Simulation summary

When Ta on the vanadium site (Ta_V) in L12 VIr3 (1 in 8) is calculated with rMS-RPBEl, the average DOS within approximately ±0.4 eV of the Fermi level is 0.550 states/eV per atom. When Cr substituting for Mn in MnAl12 (Im-3) (1 in 4) is calculated with HSE06, the average DOS within approximately ±0.4 eV of the Fermi level is 0.236 states/eV per atom. When CuFeCoGe2 (No. 51) is calculated with HSE06, the average DOS within approximately ±0.4 eV of the Fermi level is 0.284 states/eV per atom. When CaMg5Zn2 (Immm) is calculated with r2SCAN, the average DOS within approximately ±0.4 eV of the Fermi level is 0.376 states/eV per atom. We ran PBEsol on P on the Ge site (P_Ge) (site 2 of 6) in Ge6Si5C (No. 6) (1 in 12) and found that its average DOS within approximately ±0.4 eV of the Fermi level is 0.138 states/eV per atom. When CaFeO3 (Pnma) is calculated with r2SCAN+SOC, the average DOS within approximately ±0.4 eV of the Fermi level is 0.176 states/eV per atom, the highest spin moment of any atom is 3.333 μB and the largest magnitude of the atomic orbital moment μL is 0.014 μB. Experiment gives it an ordered moment of 3.5 μB (for Fe, the larger of two Fe moments, in a spiral model, at 15 K, by neutron diffraction, on a powder). We ran r2SCAN+SOC on a neutral Pd-on-Ca antisite (Pd_Ca) in Ca2Pd4InSb3 (No. 115) (30-atom cell) and found that its average DOS within approximately ±0.4 eV of the Fermi level is 0.468 states/eV per atom. When a neutral Co-on-Y antisite in YCoGe (P4/nmm) (24-atom cell) is calculated with r2SCAN+rVV10, the average DOS within approximately ±0.4 eV of the Fermi level is 0.665 states/eV per atom, the spin polarisation in the vicinity of the Fermi level is 2.12 %, the net μ_spin per cell is 5.488 μB and the highest spin moment of any atom is 2.107 μB. When VMo3Ge5Si3 (No. 6) is calculated with r2SCAN+SOC, the average DOS within approximately ±0.4 eV of the Fermi level is 0.256 states/eV per atom. We ran PBEsol on vanadium on the Zr site in ZrRh3Zn2 (No. 164) (1 in 6) and found that its average DOS within approximately ±0.4 eV of the Fermi level is 0.399 states/eV per atom. We ran PBEsol on Ti4In2CO (No. 164) and found that its average DOS within approximately ±0.4 eV of the Fermi level is 0.555 states/eV per atom. When Ti5NbTa2C6 (Amm2) is calculated with PBEsol, the average DOS within approximately ±0.4 eV of the Fermi level is 0.336 states/eV per atom and the formation energy referenced to the Cmcm phases of Ti3TaC3 and Nb3TaC3 is -14.05 meV per atom. When Cd on the Mg site (Cd_Mg) in MgRhPdZn (No. 216) (1 in 8) is calculated with r2SCAN, the average DOS within approximately ±0.4 eV of the Fermi level is 0.286 states/eV per atom. We ran LDA on a sheet of Ta2CS2 and found that its average DOS within approximately ±0.4 eV of the Fermi level is 0.276 states/eV per atom. We ran HISS on a neutral As vacancy defect (Vac_As) in Sc2PAs (No. 166) (28-atom cell) and found that its average DOS within approximately ±0.4 eV of the Fermi level is 0.151 states/eV per atom. When Pd substituting for Cu (site 1 of 2) in Cu6InGa (P-6m2) (1 in 36) is calculated with GAM, the average DOS within approximately ±0.4 eV of the Fermi level is 0.290 states/eV per atom. When In on the Ga site (In_Ga) (4-fold site) in Ca2Ag4ZnGa3 (No. 21) (1 in 9) is calculated with BEEF-vdW, the average DOS within approximately ±0.4 eV of the Fermi level is 0.474 states/eV per atom. We ran PBEsol on I substituting for Te (4-fold site) in Ir3Te8 (R-3) (1 in 32) and found that its average DOS within approximately ±0.4 eV of the Fermi level is 0.304 states/eV per atom. When Au on the Cu site (Au_Cu) in YCu2Zn3 (No. 191) (1 in 12) is calculated with PBEsol, the average DOS within approximately ±0.4 eV of the Fermi level is 0.453 states/eV per atom. We ran PBEsol on Ni on the Au site (Ni_Au) in LaAu2ZnAl2 (No. 12) (1 in 8) and found that its average DOS within approximately ±0.4 eV of the Fermi level is 0.521 states/eV per atom. We ran HISS on a neutral Ag vacancy defect (Vac_Ag) (site 1 of 3) in Sc6Ag5Bi (No. 71) (24-atom cell) and found that its average DOS within approximately ±0.4 eV of the Fermi level is 0.512 states/eV per atom. We ran r2SCAN on a neutral Zn-on-Co antisite (Zn_Co) in CoPtZn2 (No. 123) (32-atom cell) and found that its average DOS within approximately ±0.4 eV of the Fermi level is 0.320 states/eV per atom, its spin polarisation in the vicinity of the Fermi level is -11.69 %, its net μ_spin per cell is 10.29 μB and its highest spin moment of any atom is 1.701 μB. When a neutral Al vacancy defect (Vac_Al) (8-fold site) in HfTiCo2Cu2Al2 (No. 115) (32-atom cell) is calculated with optPBE-vdW, the average DOS within approximately ±0.4 eV of the Fermi level is 0.740 states/eV per atom. When Ge substituting for Al (next to 8 Al and 4 V) in TaVAl6 (P4/mmm) (16.7% Ge) is calculated with WC, the average DOS within approximately ±0.4 eV of the Fermi level is 0.484 states/eV per atom. We ran vdW-DF-C09 on Ca4YSe5 (No. 87) and found that its average DOS within approximately ±0.4 eV of the Fermi level is 0.251 states/eV per atom. We ran SOGGA on I on the Te site (I_Te) (site 2 of 3) in monoclinic TaTe2 (No. 12) (1 in 18) (remark: doubtful: the cells may differ in a second way, such as a distortion that only some of them made, so their differences needn't come from the stated change) and found that its average DOS within approximately ±0.4 eV of the Fermi level is 0.388 states/eV per atom. We ran LDA on a neutral I vacancy defect (Vac_I) (site 1 of 2) in Cs2NbClI5 (No. 107) (36-atom cell) and found that its average DOS within approximately ±0.4 eV of the Fermi level is 0.833 states/eV per atom. When a neutral Al vacancy defect (Vac_Al) in Pt6PdAl (No. 123) (32-atom cell) is calculated with HSE06, the average DOS within approximately ±0.4 eV of the Fermi level is 0.746 states/eV per atom. We ran r2SCAN on Ga on the Al site (Ga_Al) in Co2NiAl (No. 123) (1 in 8) and found that its average DOS within approximately ±0.4 eV of the Fermi level is 0.710 states/eV per atom, its spin polarisation in the vicinity of the Fermi level is -60.55 %, its net μ_spin per cell is 25.18 μB and its highest spin moment of any atom is 1.700 μB. We ran r2SCAN on C15 ZrIr2 and found that its average DOS within approximately ±0.4 eV of the Fermi level is 0.921 states/eV per atom. We ran HSE06 on a neutral Rh-on-Cu antisite (Rh_Cu) in RhCu (No. 141) (32-atom cell) and found that its average DOS within approximately ±0.4 eV of the Fermi level is 0.643 states/eV per atom. When Mg2Ni3As (No. 166) is calculated with r2SCAN, the average DOS within approximately ±0.4 eV of the Fermi level is 0.473 states/eV per atom.